First-principles data

demicheleite-(Cl) (BiSCl) (Pnma), +1% uniaxial strain along [010] / PET-MAD-S 1.6+D3(BJ) (machine-learned potential) / mean atomic volume 25.8 Å³/atom [measured: unstrained BiSCl (Pnma): volume 25.33 Å³/atom (diffraction)]
willemite-II Si3N4 / DFT-PBEsol / incompressibility 261 GPa [measured: Si3N4 (P63/m): bulk modulus 270 GPa (equation of state)]
YAlO3 (R-3c, no. 167), -1.5% isotropic strain within the (0001) plane / DFT-PBE (remark: without LO-TO splitting) / highest Γ-point phonon frequency 768 1/cm
Ga4Se3S (R3m, no. 160), +1.6% isotropic strain within the (0001) plane / BLYP+D3(BJ) / mean atomic volume 24.4 Å³/atom